DFT results

formula	space group	case	method	result	lab value
Hg2STe	#156	+1% biaxial strain in the (0001) plane	DFT (r2SCAN)	a-axis length 4.473 Å; c 14.35 Å; density 7.489 g/cc; average nearest-neighbour interatomic distance 2.671 Å; minimum first-shell coordination distance d_min of Te 2.802 Å; d_max from Te to its first coordination shell 2.847 Å	-
TiSi	Cmmm	-1.6% biaxial strain in the (010) plane	DFT (PBEsol)	a-axis length 3.573 Å; cell length b 4.203 Å; c 3.725 Å; density 4.509 g/cc; average nearest-neighbour interatomic distance 2.581 Å; minimum first-shell coordination distance d_min of Si 2.581 Å	unstrained TiSi (Pnma): density = 4.21 g/cm³ (X-ray)
NiFeAlO4	Imma	-	PBE+U	a-axis length 5.823 Å; cell length b 6.045 Å; c 8.244 Å	-
Ga5N2As3	#44	at 12 GPa	DFT (r2SCAN)	a-axis length 3.535 Å; cell length b 18.39 Å; c 4.867 Å; density 6.310 g/cc; average nearest-neighbour interatomic distance 2.094 Å; minimum first-shell coordination distance d_min of N 1.941 Å	-
Hf2Ti2VN5	#12	+2% biaxial strain in the (001) plane	DFT (r2SCAN)	a-axis length 10.41 Å; cell length b 3.137 Å; c 7.462 Å; density 8.999 g/cc; average nearest-neighbour interatomic distance 2.094 Å; minimum first-shell coordination distance d_min of Hf 2.117 Å	-
NaLaSn2O6	I-42m	-1% biaxial strain in the (110) plane	DFT (PBEsol)	a-axis length 5.596 Å; c 8.120 Å; density 6.469 g/cc; average nearest-neighbour interatomic distance 2.130 Å; minimum first-shell coordination distance d_min of Na 2.543 Å; d_max from Na to its first coordination shell 2.798 Å	-
LaYCr2O6	R3	at 5 GPa	DFT (PBE)	a-axis length 5.463 Å; c 13.07 Å; density 6.308 g/cc; average nearest-neighbour interatomic distance 2.029 Å; minimum first-shell coordination distance d_min of Y 2.246 Å; d_max from Y to its first coordination shell 2.480 Å	-
In2Al5BN8	#156	at 3 GPa	DFT (PBE)	a-axis length 3.159 Å; c 20.66 Å; density 4.534 g/cc; average nearest-neighbour interatomic distance 1.854 Å; minimum first-shell coordination distance d_min of N 1.492 Å; d_max from N to its first coordination shell 2.072 Å	-
ScAg4	#87	at 4 GPa	DFT (PBEsol)	a-axis length 6.452 Å; c 3.993 Å; density 9.520 g/cc; average nearest-neighbour interatomic distance 2.851 Å; minimum first-shell coordination distance d_min of Sc 2.857 Å; d_max from Sc to its first coordination shell 2.885 Å	ScAg4 (MoNi4 type (D1a), I4/m) at ambient pressure: a = 6.574, c = 4.069 Å (powder)
fcc aluminium	-	-	DFT (PBE)	a-axis length 4.039 Å; density 2.721 g/cc; average nearest-neighbour interatomic distance 2.856 Å; minimum pair distance r_min around Al sites 2.856 Å	a = 4.05 Å, density = 2.7 g/cm³ (cast)
BiSb3SeTe5	#160	-	PBE+D3(BJ)	a-axis length 4.263 Å; c 59.18 Å; density 6.906 g/cc; average nearest-neighbour interatomic distance 3.008 Å; minimum first-shell coordination distance d_min of Bi 3.042 Å; d_max from Bi to its first coordination shell 3.246 Å	-
PtNiTe2	R3m	+2.25% biaxial strain in the (0001) plane	PBE+D3(BJ)	a-axis length 3.968 Å; c 18.45 Å; density 10.08 g/cc; average nearest-neighbour interatomic distance 2.564 Å; minimum first-shell coordination distance d_min of Pt 2.611 Å; d_max from Pt to its first coordination shell 2.633 Å	-
LiAlPI	#186	-1% biaxial strain in the (0001) plane	DFT (PBEsol)	a-axis length 4.208 Å; c 13.23 Å; density 3.140 g/cc; average nearest-neighbour interatomic distance 2.413 Å; minimum first-shell coordination distance d_min of Li 2.434 Å; d_max from Li to its first coordination shell 2.434 Å	-
TaNbMo2S8	#6	-	r2SCAN+D3(BJ)	a-axis length 5.656 Å; cell length b 3.259 Å; c 12.20 Å; density 5.399 g/cc; average nearest-neighbour interatomic distance 2.420 Å; angle β between the conventional lattice vectors a and c 99.03 °	-
zinc silicon nitride (ZnSiN2)	#156	-	DFT (PBE)	a-axis length 3.072 Å; c 5.268 Å; density 4.686 g/cc; average nearest-neighbour interatomic distance 1.791 Å	-
GdYMnSe4	P21	-	PBE+U	a-axis length 3.988 Å; cell length b 13.48 Å; c 6.783 Å; angle β between the conventional lattice vectors a and c 107.1 °	-
HgSiO3	#12	at 6 GPa	DFT (PBE)	a-axis length 14.04 Å; cell length b 2.801 Å; c 5.942 Å; density 8.020 g/cc; average nearest-neighbour interatomic distance 1.832 Å; minimum first-shell coordination distance d_min of Si 1.705 Å	-
bismuth(III) arsenate (BiAsO4)	#82	at 0.5 GPa	DFT (PBEsol)	a-axis length 5.757 Å; c 8.054 Å; density 4.329 g/cc; average nearest-neighbour interatomic distance 1.800 Å; minimum first-shell coordination distance d_min of As 1.716 Å; d_max from As to its first coordination shell 1.716 Å	BiAsO4 (monoclinic, P21/c) at ambient pressure: density = 7.14 g/cm³ (298 K)
BaNiFeF7	#5	-	PBE+U	a-axis length 10.94 Å; cell length b 10.02 Å; c 5.616 Å; angle β between the conventional lattice vectors a and c 117.6 °	-
Li7TaO6	#146	-1.5% uniaxial strain along [0001]	DFT-LDA	a-axis length 5.470 Å; c 14.20 Å; density 4.409 g/cc; average nearest-neighbour interatomic distance 1.885 Å; minimum first-shell coordination distance d_min of O 1.827 Å; d_max from O to its first coordination shell 2.046 Å	-
manganese monosulfide (MnS)	#194	at 10 GPa	DFT (PBEsol)	a-axis length 3.177 Å; c 5.493 Å; density 6.019 g/cc; average nearest-neighbour interatomic distance 2.291 Å; minimum first-shell coordination distance d_min of S 2.291 Å; d_max from S to its first coordination shell 2.291 Å	MnS (α, cubic, Fm-3m) at ambient pressure: density = 4 g/cm³ (298 K)
Ti2AgCu3Al2	#6	-4.5% biaxial strain in the (010) plane	DFT (PBE)	a-axis length 4.961 Å; cell length b 4.379 Å; c 5.252 Å; density 6.652 g/cc; average nearest-neighbour interatomic distance 2.472 Å; minimum first-shell coordination distance d_min of Cu 2.374 Å	-
Li2AuSn	#216	-	DFT (r2SCAN)	a-axis length 6.475 Å; density 8.063 g/cc; average nearest-neighbour interatomic distance 2.804 Å; minimum first-shell coordination distance d_min of Au 2.804 Å; d_max from Au to its first coordination shell 2.804 Å	a = 6.438 Å (diffraction)
H-phase Ti2AlN	-	-	DFT (PBEsol)	a-axis length 2.965 Å; c 13.53 Å; density 4.409 g/cc; average nearest-neighbour interatomic distance 2.250 Å; minimum first-shell coordination distance d_min of N 2.062 Å; d_max from N to its first coordination shell 2.062 Å	a = 2.989, c = 13.614 Å (H phase, 298 K), density = 4.29 g/cm³ (hexagonal H phase, calculated from lattice parameters)
Ga3Al3NP5	#8	+3% uniaxial strain along [010]	DFT (PBE)	a-axis length 13.93 Å; cell length b 3.900 Å; c 8.937 Å; density 3.269 g/cc; average nearest-neighbour interatomic distance 2.241 Å; minimum first-shell coordination distance d_min of Ga 2.029 Å	-
Zr3NbN4	#65	-	DFT (PBEsol)	a-axis length 6.381 Å; cell length b 9.012 Å; c 3.184 Å; density 7.665 g/cc; average nearest-neighbour interatomic distance 2.248 Å	-
CaCuP	#194	-1.5% uniaxial strain along [0001]	DFT (r2SCAN)	a-axis length 4.021 Å; c 7.773 Å; density 4.107 g/cc; average nearest-neighbour interatomic distance 2.557 Å; minimum first-shell coordination distance d_min of Ca 3.027 Å; d_max from Ca to its first coordination shell 3.027 Å	unstrained CaCuP (P63/mmc): a = 4.055 Å (X-ray diffraction)
HgFeBO4	#37	-	PBE+U	a-axis length 8.861 Å; cell length b 14.84 Å; c 6.287 Å	-
manganese(IV) oxide (MnO2)	#102	+2% biaxial strain in the (001) plane	DFT (PBE)	a-axis length 4.527 Å; c 2.829 Å; density 4.979 g/cc; average nearest-neighbour interatomic distance 1.874 Å; minimum first-shell coordination distance d_min of Mn 1.874 Å; d_max from Mn to its first coordination shell 1.954 Å	unstrained MnO2 (phase not stated): density = 5026 kg/m³ (298 K)
As4SeO	#7	at 2 GPa	rev-vdW-DF2	a-axis length 6.143 Å; cell length b 10.60 Å; c 3.750 Å; density 5.635 g/cc; average nearest-neighbour interatomic distance 2.280 Å; minimum first-shell coordination distance d_min of O 1.731 Å	-
TiNbCSi	#160	-	DFT (PBEsol)	a-axis length 3.049 Å; c 19.84 Å; density 5.640 g/cc; average nearest-neighbour interatomic distance 2.271 Å	-
VSnS4	P3m1	+0.5% biaxial strain in the (0001) plane	PBE+D3(BJ)	a-axis length 3.488 Å; c 11.36 Å; density 4.134 g/cc; average nearest-neighbour interatomic distance 2.472 Å; minimum first-shell coordination distance d_min of V 2.408 Å; d_max from V to its first coordination shell 2.414 Å	-